formula, symmetry, case, method, remark, result, experiment
TaTlF₆, No. 206, -, r²SCAN, -, magnetization M 0.00 μB per atom, -
MoOs3Al2, P-3m1, -, r²SCAN, -, incompressibility 285 GPa, -
Ir₃Th₄, No. 220, -, r²SCAN, -, density 14.14 g cm⁻³; E_coh per atom 7.35 eV atom⁻¹; DOS(EF) 1.08 per eV per atom, -
Pt₃Sb, No. 139, (114) facet, r²SCAN, -, γ_surf 1.24 J/m^2, -
BeRuZrSi, No. 216, -, PBEsol, -, modulus of rigidity (G) 23 GPa; modulus of elasticity 65 GPa, -
SnMg₂Se₃, No. 15, -, DD-r2SCANH with spin-orbit coupling, -, calculated VBM–CBM gap 1.33 eV, -
VBO₄, No. 15, -, r²SCAN, -, calculated smallest valence-to-conduction band separation at the same k-point 3.18 eV, -
InBe₂Hg₂CuTe₆, No. 5, -, r2SCAN+rVV10, -, magnetization M 0.00 μB per atom, -
HfCo₂Ge, No. 63, (131) facet, r²SCAN, -, γ_surf 2.23 J/m^2, -
Hf₂NiS₄, No. 12, -, r²SCAN, -, incompressibility 77 GPa, -
HgZn2Be2S5, P2/c, -, r2SCAN+rVV10, -, density 4.61 g cm⁻³; E_hull (compound itself excluded from the hull) 62 meV/atom; E_coh per atom 3.58 eV atom⁻¹, -
PbTlTa₂Hf₄B₈, No. 44, -, r²SCAN, -, density 12.22 g cm⁻³; E_coh per atom 6.76 eV atom⁻¹; DOS(EF) 0.223 per eV per atom, -
cadmium(II) oxide, No. 225, -, r²SCAN, -, incompressibility 149 GPa, "bulk modulus 147 GPa (powder, high-pressure X-ray diffraction)"
CuP₁₅, No. 14, -, HSEsol, -, calculated VBM–CBM gap 1.93 eV, -
lithium nickel vanadate, No. 62, -, r2SCAN+U, -, volume per atom 10.5 Å^3/atom, -
K2SbAs, P21/c, -, HSE06, -, calculated VBM–CBM gap 1.31 eV, -
Al₂TbSi₂, No. 164, -, r²SCAN, 4f moments left out, magnetization M 0.00 μB per atom, -
TiScP₂, No. 166, -, r2SCAN+rVV10, -, density 3.82 g cm⁻³; E_hull (compound itself excluded from the hull) 51 meV/atom; E_coh per atom 5.53 eV atom⁻¹; DOS(EF) 0.53 per eV per atom, -
MgFeO2, P21/c, -, r2SCAN+U, -, incompressibility 168 GPa, -
VTl₂F₄, No. 139, -, r2SCAN+U, -, density 7.42 g cm⁻³; E_hull (compound itself excluded from the hull) 31 meV/atom, -
YSr₂SbO₆, No. 225, -, r2SCANh, -, calculated VBM–CBM gap 5.54 eV, -
Mn₃BaKAs₃, No. 129, -, r2SCAN+rVV10, -, highest magnetic moment on any atom 3.95 Bohr magnetons; magnetisation μ0M 0.00 T; energy by which FM order is favored over the best competing order -436 meV per magnetic atom, -
delafossite copper scandium oxide, No. 166, -, r²SCAN, -, enthalpy of formation -2.59 eV atom⁻¹, -
Y₂LaO₄, No. 166, -, r2SCAN+rVV10, the magnetic order is undecided, highest magnetic moment on any atom 0.11 Bohr magnetons; magnetisation μ0M 0.05 T; magnitude of the spin polarisation P at the Fermi energy 1 %, -